{"formula": "Hf5Si3", "sg": "P63/mcm", "xc": "r²SCAN", "magnetic moment [μB per atom]": 0.0}
{"formula": "In7AlAs8", "sg": "F-43m", "case": "As on In's site", "xc": "r2SCAN+rVV10, against HSE06's band edges", "defect's donor level, below the conduction-band bottom [eV]": 0.03, "defect's deepest level, from the nearer band edge [eV]": 0.30}
{"formula": "orthorhombic Mn5Co6Al", "sg": "Cmmm", "xc": "r²SCAN", "bulk modulus [GPa]": 204}
{"formula": "tetragonal CdFeCl4", "sg": "P-42c", "xc": "r2SCAN+U+rVV10", "volume [Å³ per atom]": 27}
{"formula": "kotulskite (PdTe)", "sg": "P63/mmc", "xc": "GGA-PBEsol", "volume [Å³ per atom]": 21, "expt.": "volume 21.17 Å³/atom (diffraction)"}
{"formula": "hexagonal Dy4S3Br", "sg": "P63/mmc", "xc": "r²SCAN", "remark": "4f moments left out", "magnetic moment [μB per atom]": 0.0}
{"formula": "orthorhombic Ca7Ge3N2", "sg": "Cmmm", "case": "neutral nitrogen vacancy", "xc": "r²SCAN", "change of the net moment by a vacancy [μB]": 0.00}
{"formula": "orthorhombic PbTi2O5", "sg": "Pmmn", "xc": "G0W0 with spin-orbit coupling", "calculated band gap [eV]": 4.4}
{"formula": "hexagonal Y2Ge", "sg": "P-62m", "xc": "r²SCAN", "bulk modulus [GPa]": 69}
{"formula": "tetragonal Ag7CuZn16Ga8S32", "sg": "I-42m", "xc": "r2SCANh", "calculated band gap with spin-orbit coupling [eV]": 2.54, "density [g/cm³]": 4.40, "energy above competing phases [meV/atom]": 10}
{"formula": "orthorhombic AgPtAsS2", "sg": "Cmc21", "xc": "r²SCAN", "calculated least direct gap [eV]": 0.62}
{"formula": "Pb2MoO5", "sg": "C2/m", "xc": "HSE", "calculated least direct gap [eV]": 4.27, "calculated band gap with spin-orbit coupling [eV]": 3.99, "density [g/cm³]": 6.77, "energy above competing phases [meV/atom]": -16, "expt.": "band gap 4.25 eV (single crystal, optical absorption edge), density 7.1 g/cm³ (single crystal)"}
{"formula": "CaGa2O4", "sg": "Pna21", "case": "(110) surface", "xc": "r²SCAN", "remark": "may be polar", "surface energy [J/m²]": 1.3}
{"formula": "Ta16C8SbAs7", "sg": "P-6m2", "xc": "r²SCAN", "formation energy [eV per atom]": -0.6}
{"formula": "IrSbTe", "sg": "P213", "case": "(100) surface", "xc": "r²SCAN", "surface energy [J/m²]": 1.1}
{"formula": "monoclinic InAl2As3", "sg": "Cc", "xc": "the study of doping limits (r2SCAN+rVV10, against HSE06's band edges)", "p-type doping limit above the valence-band top [eV]": -0.35, "n-type doping limit below the conduction-band bottom [eV]": -0.13}
{"formula": "Hf2Ta3Si4", "sg": "Pnma", "xc": "r²SCAN", "magnetic moment [μB per atom]": 0.0}
{"formula": "orthorhombic Hf3SnC", "sg": "Cmcm", "xc": "GGA-PBEsol", "magnetic moment [μB per atom]": 0.0}
{"formula": "orthorhombic YAl2N3", "sg": "Cmc21", "xc": "HSE", "calculated least direct gap [eV]": 3.55, "calculated band gap with spin-orbit coupling [eV]": 3.38}
{"formula": "orthorhombic Na2ZnBr4", "sg": "Pnma", "xc": "DD-RSH-CAM", "calculated band gap by DD-RSH-CAM [eV]": 7.16}
{"formula": "orthorhombic La3Ni2Ga2", "sg": "Pbcm", "xc": "r²SCAN", "calculated band gap [eV]": 0.0}
{"formula": "monoclinic AgAlSeS", "sg": "Cc", "xc": "r²SCAN", "volume [Å³ per atom]": 23}
{"formula": "tetragonal Zn3BeSe4", "sg": "I-42m", "xc": "r2SCAN, without spin-orbit coupling, averaged at 300 K, over all directions", "mean hole mass [mₑ]": 0.65}
{"formula": "tetragonal Al2SeS2", "sg": "I41md", "xc": "r2SCAN+rVV10", "shear modulus [GPa]": 23, "Young's modulus [GPa]": 57}